Computed values

When tetragonal InAgSiSe₄ (I4̄) is calculated with r2SCAN, the static dielectric constant ε0 is 9.9. When tetragonal K₂SeI₄ (I4/mmm) (shear strain of +2.25% between the [001] and [110] directions) is calculated with r2SCAN (remark: without LO-TO splitting), the highest-frequency Γ mode without LO–TO splitting is 142 1/cm. When ScAlN2 (P3m1) (-2.4% biaxial strain in the (0001) plane, other dimensions held) is calculated with HSE06+BSE, the BSE refractive index at 589 nm is 2.496. When orthorhombic Al₂Pt₂RuCoTi₂ (C222) is calculated with TM (remark: doubtful: it includes the strain energy of another functional's geometry), the enthalpy of mixing ΔH_mix from the I4̄m2 end members TiCoPtAl and TiRuPtAl is 6.169 meV/atom. We ran HSE06 on orthorhombic Au₂PtCuLa₂Ge₄ (C222) and found that its theoretical band-gap energy is 0.00 eV. When Zr2TiPtSi4 (Pm) is calculated with HSE06 (remark: doubtful: it includes the strain energy of another functional's geometry), the formation energy is -0.74 eV per atom. When trigonal Sc₂S (P3̄m1) (cell parameters taken from Sc₂Se) is calculated with revTPSS, the theoretical band-gap energy is 0.00 eV. In experiments on SbSI (Pnma), the volume is 29.73 Å³/atom (diffraction). When SbSI (P3m1) is calculated with PET-OMat-S+D3(BJ) (machine-learned potential), the V/N is 30.0 Å3/atom. We ran PBEsol on ZrSi2C3 (Imm2) and found that its formation energy is -0.05 eV per atom. When tetragonal Al₃Fe₂Ca (P4/mmm) is calculated with HSE06, the bulk modulus B0 is 75 GPa. When cubic BiMgAg (F4̄3m) (under 3 GPa) is calculated with r2SCAN, the lowest q = 0 optical phonon frequency ν_opt (minus sign if imaginary) is 127.2 1/cm. We ran SCAN on orthorhombic SnSiO₄ (Cmmm) and found that its V/N is 9.8 Å3/atom.